First-principles data

Task: estimate the BEEF-vdW result for Cs2HgI [Cmcm, #63].
Answer: average volume per atom 62 Å3/atom

Task: estimate the GGA-PBEsol result for NbW3 [Fm-3m, #225].
Answer: average volume per atom 16 Å3/atom

Q: What does r2SCAN+D3(BJ) give for Sb4S5 [P2_1, #4]?
A: The average volume per atom is 29 Å3/atom.

Measurements on Al2O3 (R-3c) find a volume of 8.47 Å³/atom (diffraction).
Q: What does rigid-ion Morse (force field) give for Al2O3 [Cmc2_1, #36]?
A: The average volume per atom is 12 Å3/atom.

Task: estimate the optPBE-vdW result for TaIr3Al2 [P4/mmm, #123].
Answer: average volume per atom 15 Å3/atom

Task: estimate the GGA-PBEsol result for Rb2Mg3SiAs4 [C222, #21].
Answer: average volume per atom 26 Å3/atom

Task: estimate the HSE result for VRuSi [P63/mmc].
Answer: average volume per atom 13 Å3/atom

Task: estimate the GGA-PBEsol result for K4SeTe [R-3m, #166].
Answer: average volume per atom 40 Å3/atom

Q: What does SG4 give for LaCo2B2 [I4/mmm] (at 6 GPa)?
A: The average volume per atom is 12 Å3/atom.

Task: estimate the r2SCAN+SOC result for W4Si3Ge5 [Imm2, #44].
Answer: average volume per atom 14 Å3/atom

Experimentally, OsAs2 (Pnnm) has a volume of 16.66 Å³/atom (298 K, diffraction).
Q: What does SevenNet-l3i5 (machine-learned potential) give for omeiite (OsAs2) [Pnnm]?
A: The average volume per atom is 17 Å3/atom.

Q: What does PET-OMat-S (machine-learned potential) give for MgCdGe2As4 [I-4, #82]?
A: The average volume per atom is 26 Å3/atom.

Task: estimate the PET-OMat-S (machine-learned potential) result for LiCaP [P-6m2, #187].
Answer: average volume per atom 20 Å3/atom

Q: What does rVV10 give for MnNiPdSe6 [P312, #149] (remark: not the ground state)?
A: The average volume per atom is 20 Å3/atom.

Task: estimate the r²SCAN result for SrAg2PbS4 [I-42m] (-0.75% uniaxial strain along [100]).
Answer: average volume per atom 24 Å3/atom

Task: estimate the HSE result for Mo6GaSi [Pm-3, #200].
Answer: average volume per atom 15 Å3/atom

Q: What does r²SCAN give for YAgSSe [Cmm2, #35]?
A: The average volume per atom is 23 Å3/atom.

When TiO2 (P42/mnm) is measured, the volume is 10.41 Å³/atom (diffraction).
Task: estimate the GFN1-xTB (tight binding) result for TiO2-II [Pbcn].
Answer: average volume per atom 9 Å3/atom

Task: estimate the GGA-PBEsol result for Ag2Pt3Zn [P4/mmm, #123].
Answer: average volume per atom 15 Å3/atom

Q: What does SCAN give for Hf2MoIn [P4/mmm, #123]?
A: The average volume per atom is 20 Å3/atom.

Task: estimate the r²SCAN result for Al3InGa2As2P4 [C2].
Answer: average volume per atom 22 Å3/atom

Task: estimate the r2SCAN+rVV10 result for ZrS3 [P2_1/m, #11] (under uniaxial strain of +0.75% in the [100] direction).
Answer: average volume per atom 21 Å3/atom

Q: What does SCAN+rVV10 give for RbIn2TlSe4 [P-6m2, #187]?
A: The average volume per atom is 27 Å3/atom.

Task: estimate the r²SCAN result for Sn3Ge5 [Amm2, #38].
Answer: average volume per atom 27 Å3/atom